{"compound": "cubic CeIn3", "space_group": "Pm-3m, #221", "method": "rVV10", "energy of formation [eV/atom]": -0.41, "expt.": "formation enthalpy -47.88 kcal/mol, or -0.5191 eV/atom (AuCu3 type, 298 K, DTA)"}
{"compound": "cubic Ce3Pd3Bi4", "space_group": "I-43d, #220", "method": "MS2", "energy of formation [eV/atom]": -0.82}
{"compound": "NaCl-type CaTe", "method": "r2SCAN-L", "energy of formation [eV/atom]": -1.85, "expt.": "formation enthalpy -263.6 kJ/mol (B1, 298.15 K)"}
{"compound": "cubic SiI4", "space_group": "Pa-3, #205", "method": "MS2", "energy of formation [eV/atom]": -0.35, "expt.": "formation enthalpy -0.3928 eV/atom (298 K)"}
{"compound": "U3Si", "space_group": "I4/mcm", "method": "optB88-vdW", "energy of formation [eV/atom]": -0.22, "expt.": "formation enthalpy -105 kJ/mol (at 298 K, by calorimetry)"}
{"compound": "monoclinic Tl2Te3", "space_group": "Cc, #9", "method": "vdW-DF3-opt2", "energy of formation [eV/atom]": -0.14, "expt.": "Tl2Te3 (C2/c): formation enthalpy -0.187 eV per atom (at 298 K, by electromotive force measurements)"}
{"compound": "cohenite (Fe3C)", "method": "vdW-DF-cx", "energy of formation [eV/atom]": -0.03, "expt.": "formation enthalpy 5.98 kcal/mol (orthorhombic, 298 K)"}
{"compound": "marcasite-type RuP2", "method": "HSE06+D3", "energy of formation [eV/atom]": -0.90}
{"compound": "orthorhombic Cr7C3", "method": "revPBE+D3", "energy of formation [eV/atom]": -0.16, "expt.": "formation enthalpy -149.2 kJ/mol (298 K, adiabatic oxygen combustion calorimetry)"}
{"compound": "L12 TaRh3", "space_group": "Pm-3m, #221", "method": "LDA", "energy of formation [eV/atom]": -0.63}
{"compound": "monoclinic CdSiO3", "space_group": "P21/c, #14", "method": "optB86b-vdW", "energy of formation [eV/atom]": -2.24, "expt.": "formation enthalpy -1189 kJ/mol, or -2.465 eV/atom (monoclinic, 298 K)"}
{"compound": "tetragonal spinel LiZnNbO4", "space_group": "P4322", "method": "LDA", "energy of formation [eV/atom]": -2.53}
{"compound": "orthorhombic SbSeI", "space_group": "Pnma, #62", "method": "PBE0", "energy of formation [eV/atom]": -0.34, "expt.": "formation enthalpy -22.3 kcal/mol (vapour pressure measurement)"}
{"compound": "L21 Ni2HfGa", "method": "rVV10", "energy of formation [eV/atom]": -0.52}
{"compound": "monoclinic RbPb2Cl5", "space_group": "P21/c, #14", "method": "HSE06, corrected for spin-orbit coupling", "energy of formation [eV/atom]": -1.39}
{"compound": "monoclinic Ba2ZnV2O8", "space_group": "P21/c, #14", "method": "optB88-vdW", "energy of formation [eV/atom]": -2.86}
{"compound": "tolbachite (CuCl2)", "method": "r2SCAN+D4", "energy of formation [eV/atom]": -0.78, "expt.": "formation enthalpy -220 kJ/mol (298 K)"}
{"compound": "B2 RhAl", "space_group": "Pm-3m, #221", "method": "optB86b-vdW", "energy of formation [eV/atom]": -1.07, "expt.": "formation enthalpy -212.7 kJ/mol, or -1.102 eV/atom (powder, direct synthesis calorimetry)"}
{"compound": "tetragonal ScAu2", "space_group": "I4/mmm, #139", "method": "r2SCAN", "energy of formation [eV/atom]": -0.88, "expt.": "formation enthalpy -250.2 kJ/mol (high-temperature direct synthesis calorimetry)"}
{"compound": "orthorhombic Ba4Ru3O10", "space_group": "Cmce, #64", "method": "r2SCAN0", "energy of formation [eV/atom]": -2.21}
{"compound": "rhombohedral AgAsSe2", "space_group": "R-3m, #166", "method": "vdW-DF3-opt2", "energy of formation [eV/atom]": -0.09, "expt.": "AgAsSe2 (phase not stated): formation enthalpy -54.4 kJ/mol (298 K, EMF)"}
{"compound": "WCl4", "space_group": "C2/m", "method": "revPBE+D3", "energy of formation [eV/atom]": -0.93, "expt.": "formation enthalpy -443.08 kJ/mol, or -0.91845 eV/atom (298 K)"}
{"compound": "tetragonal BaC2", "space_group": "I4/mmm, #139", "method": "BEEF-vdW", "energy of formation [eV/atom]": -0.09, "expt.": "formation enthalpy -74.9 kJ/mol (298.15 K)"}
{"compound": "fluorite ThO2", "method": "B3LYP", "energy of formation [eV/atom]": -4.25, "expt.": "formation enthalpy -291.6 kcal/mol (298 K)"}